Calculated properties

formula	space group	method	bulk modulus [GPa]	observed
SrSnSeO$_{6}$	P312	PET-OMat-S (machine-learned potential)	92	-
Mg$_{2}$La$_{2}$Pd intermetallic	I4/mmm	PET-OMAD-S (machine-learned potential)	44	-
lithium yttrium rhodium phosphide LiYRhP	F$\bar{4}$3m	PET-MAD-S 1.6 (machine-learned potential)	123	-
GaP	P42/mnm	PET-OMAD-S (machine-learned potential)	74	GaP (F-43m): bulk modulus = 88.7 GPa
zirconium platinum antimonide ZrPt$_{5}$Sb	P4/mmm	DFT-HSE06	198	-
yttrium palladium phosphide YPdP	F$\bar{4}$3m	DFT (LDA)	128	-
yttrium silver selenide YAgSe$_{2}$	P$\bar{3}$m1	DFT-PBEsol	68	-
Ga$_{3}$GeSe$_{2}$	Immm	DFT-r2SCAN	65	-